First-principles data

1. (001) Cu2Zn surface (space group Cmcm, #63), 5.5 Å thick film: revPBE+D3(BJ) E_vac − E_F 4.38 eV
2. α-CaH2: DFT-PBEsol volume per atom 11.4 Å3/atom [measured: volume = 12.23 Å³/atom (293 K, diffraction)]
3. (010) ordered NiGe0.5Si0.5 surface (space group Pmc2_1, #26), 16.9 Å thick film: revPBE E_vac − E_F 3.99 eV
4. BiSbTe3, two-dimensional crystal: rSCAN (remark: doubtful) ionization energy 5.33 eV